DFT results

formula & symmetry & system & functional & remark & result & observed \\
\hline
C1 N1 V2 & P4/mmm, no. 123 & (110)-plane biaxial strain: -0.8% & PET-OMat-S (machine-learned potential) & - & volume 8.8 Å³ per atom & - \\
ordered Li0.8Na0.2F & I4/mmm, no. 139 & [001]–[100] shear strain: +2.25% & PBEsol & - & mean distance to the nearest neighbour 1.969 Å; shortest distance from Li to its first shell of neighbours 1.929 Å; longest distance from Li to its first shell of neighbours 2.222 Å & - \\
rock-salt CdTe & - & biaxially strained by -4.5% in the (001) plane, cell otherwise fixed & rSCAN & - & computed band gap 0.00 eV & unstrained CdTe (phase not stated): band gap 1.44 eV (300 K, direct; zincblende and wurtzite not distinguished) \\
SnSi3C2Ge2 & Pmm2 & +1% biaxial strain in the (001) plane & MACE-MPA-0 (machine-learned potential) & doubtful: it relaxed to a cell whose proportions differ from the given one's by over 8% & energy relative to the unstrained cell 1.071 meV/atom; mean in-plane stress, positive in tension 1.039 GPa & - \\
O3 Ru1 Sr1 & Cmcm, no. 63 & at 5 gigapascals & PBEsol & - & volume 11.5 Å³ per atom & O3 Ru1 Sr1 (Pnma) at ambient pressure: volume 12.08 Å³/atom (diffraction) \\
ordered In0.5Al0.5Sb0.25As0.75 & R3m, no. 160 & - & PET-OMAD-S (machine-learned potential) & - & energy of formation -0.22 eV per atom & - \\
rock-salt LaP & Fm-3m & - & MACE-MPA-0 (machine-learned potential) & - & volume 27.8 Å³ per atom & volume 27.18 Å³/atom (diffraction) \\
Mo1 W6 & Fmmm, no. 69 & (010)-plane biaxial strain: -1% & r²SCAN & - & volume 15.5 Å³ per atom & - \\
La2 Sn1 & P6_3/mmc, no. 194 & - & r²SCAN & without LO-TO splitting & top optical phonon 129 cm⁻¹ & - \\
S1 Sn3 Te2 & I4/mmm, no. 139 & - & AM05 & - & volume 28.8 Å³ per atom & - \\
ordered Hf0.25Zr0.75O2 & P-4m2, no. 115 & under uniaxial strain of +2.4% in the [001] direction & PBE & - & hole mass (harmonic mean over directions) 1.333 m_e; energy relative to the unstrained cell 4.588 meV/atom; uniaxial stress, positive in tension 5.262 GPa & - \\
Hf1 Nb1 O8 Zr2 & Pmm2, no. 25 & (001)-plane biaxial strain: -1% & PBEsol & - & energy relative to the unstrained cell 4.330 meV/atom; mean in-plane stress, positive in tension -6.136 GPa & - \\